DFT results

ordered Hf0.5Zr0.5SnS2Se2 [P3m1], neutral oxygen interstitial, relative to the pure elements, supercell of 36 atoms by MACE-MPA-0 (machine-learned potential) (remark: doubtful: it includes the strain energy of another functional's geometry) -> formation energy -1.09 eV
Hf2Zr2Si4SeS3 [I4mm] by PET-OMAD-S (machine-learned potential) -> Voigt–Reuss–Hill shear modulus 82.89 GPa, Hill Young's modulus EH 205.2 GPa, largest normal-mode wavenumber at the simulation cell's Brillouin-zone center 389.5 cm⁻¹, excess enthalpy over a mechanical mixture of P4mm HfZrSi2S2 and P4mm HfZrSi2Se2 10.09 meV per atom, isotropic Poisson ratio (VRH) 0.238, polycrystalline longitudinal elastic wave velocity vl 5.937 km/s
ordered In0.5Ga0.5As0.5Sb0.5 (11-20) surface [R3m], 8.8 Å slab by hybrid DFT (HSE06) -> ionisation energy 5.11 eV
B3NP2 [Imm2], neutral B-on-P antisite, 30-atom cell, from the pure elements by LAK (remark: doubtful: it includes the strain energy of another functional's geometry) -> formation energy 2.53 eV
Fe2Ni3Al5 [C2/m], (010) surface, 5.9 Å film by DFT (PBEsol) (remark: doubtful) -> density of electronic states g(E) within roughly 0.2 eV on either side of the Fermi level 0.860 states/eV per atom
ordered Ta0.25Nb0.75N [Cm], neutral nitrogen vacancy (next to 4 Nb and 2 Ta), periodic cell with 24 atoms by DFT (PBEsol) -> density of electronic states g(E) within roughly 0.4 eV on either side of the Fermi level 0.272 states/eV per atom
Hf4CN3 [Cmmm] by DFT (PBE) -> formation energy per atom -1.61 eV atom⁻¹
ordered In0.5Al0.5P0.5Sb0.5 (11-20) surface [R3m], 8.4 Å slab by DFT (PBE) -> ionisation energy 4.89 eV
ordered Ge0.25Si0.75 [P3m1], neutral silicon vacancy (next to 1 Ge and 3 Si), -1.5% biaxial (0001) strain, 36-atom supercell, Si-rich conditions by AM05 (remark: doubtful: it includes the strain energy of another functional's geometry) -> formation energy 3.22 eV
BaPSe3 [P21/c] by MACE-MPA-0 (machine-learned potential) -> volume 30.6 Å³/atom [expt.: volume 28.68 Å³/atom (diffraction)]
Al5GaAs4Sb2 [P1], neutral arsenic-on-aluminum antisite (site 3 of 5), periodic cell with 24 atoms by DFT (PBE) -> computed energy separation between the highest filled and lowest empty states 0.086 eV
ordered PtGe0.5Si0.5 [Pm] by DFT (PBEsol) -> cell length a 5.666 Å, lattice constant b 7.314 Å, c 6.002 Å, cell angle beta (conventional cell) 90.13 °
Mg2SSe [P3m1], (11-20) surface, 10.3 Å film by HSEsol -> EA 3.12 eV
ordered Si0.5Sn0.5 [P3m1], neutral tin vacancy (site 1 of 3), supercell of 24 atoms, under silicon-rich conditions by revPBE (remark: doubtful: it includes the strain energy of another functional's geometry) -> formation energy 1.61 eV
vacancy-ordered double perovskite SnCs2Br6 by HSE06@PBE -> computed min. direct gap 2.470 eV
Hf3Ge2 (100) surface [P4/mbm], 3.5 Å slab by DFT (r2SCAN) -> work function Φ 3.97 eV
InP (110) surface, 6.3 Å slab by PET-MAD-S 1.6 (machine-learned potential) -> surface energy per unit area 0.78 J m⁻² [expt.: surface energy 0.86 J/m² ((110) face, fracture surface energy)]
ordered Si0.5Ge0.5 [C2/c] by GFN1-xTB (tight binding) -> density of electronic states g(E) within roughly 0.4 eV on either side of the Fermi level 0.216 states/eV per atom
Cs2RbTaO8 [I-42m], As substituting for O (7-fold site), 1 in 16 by DFT (PBE) -> net spin magnetic moment per cell 1 μB, maximum site-projected spin moment 0.843 μB
ZrCs2PAs (010) surface [Immm], 8.0 Å slab by DFT (PBE) -> density of electronic states g(E) within roughly 0.2 eV on either side of the Fermi level 1.048 states/eV per atom
Hf2ZrMoPb2 [C2/m], neutral Pb-on-Hf antisite, 36-atom cell, from the pure elements by PET-OMat-S (machine-learned potential) -> formation energy 1.42 eV
Cu3InO2 (0001) surface [R-3m], 13.0 Å slab by MACE-MPA-0 (machine-learned potential) -> surface energy per unit area 0.06 J m⁻²
hexagonal Ag2O [P-3m1] by r²SCAN+rVV10 -> volume 13.9 Å³/atom [expt.: Ag2O (Pn-3m): volume 17.98 Å³/atom (diffraction)]
Ni2Si [Pnma], gold-for-nickel substitution (site 2 of 2), Au doping level: 6.25% by DFT (PBE) -> density of electronic states g(E) within roughly 0.4 eV on either side of the Fermi level 0.422 states/eV per atom
θ-Al2O3 (110) surface [C2/m], 11.4 Å slab by DFT (PBE) -> surface energy per unit area 1.86 J m⁻² [expt.: Al2O3 (phase not stated): mean surface energy 0.905 J/m² (polycrystal)]
AlGaInSb3 (010) surface [Imm2], 6.7 Å slab by DFT (PBEsol) -> mean NN distance 2.698 Å, slab thickness d between the centres of the outermost atoms 5.091 Å, separation of the closest pair of atoms 2.654 Å
TaScGe4 (110) surface [F222], 8.8 Å slab by DFT (PBEsol) -> surface energy per unit area 1.60 J m⁻²
TiHfSi (001) surface [Cmcm], 4.3 Å slab by DFT (PBE) (remark: doubtful: it includes the strain energy of another functional's geometry) -> surface energy per unit area 1.42 J m⁻²
Pb4HgPt (100) surface [I422], 15.1 Å slab by revPBE -> density of electronic states g(E) within roughly 0.2 eV on either side of the Fermi level 0.537 states/eV per atom
BiSbSeTe2, neutral tellurium vacancy (next to 2 Bi and 1 Sb) in a sheet, periodic cell with 20 atoms by hybrid DFT (HSE06) -> computed largest eigenvalue gap in the neighborhood of the Fermi level 0.871 eV, computed energy separation between the highest filled and lowest empty states 0.871 eV
TaTiGe2Si2 [C2], indium-for-silicon substitution (10-fold site), In doping level: 25% by DFT (r2SCAN) -> cell length a 5.024 Å, lattice constant b 8.631 Å, c 5.075 Å, ⟨d⟩ from the doped site to its 10 NNs 2.853 Å, relative change in mean atomic volume 5.590 %
CoCO3 [R-3c], B substituting for C, 25% B by DFT (PBEsol) (remark: not the ground state; doubtful) -> computed largest eigenvalue gap in the neighborhood of the Fermi level 0.795 eV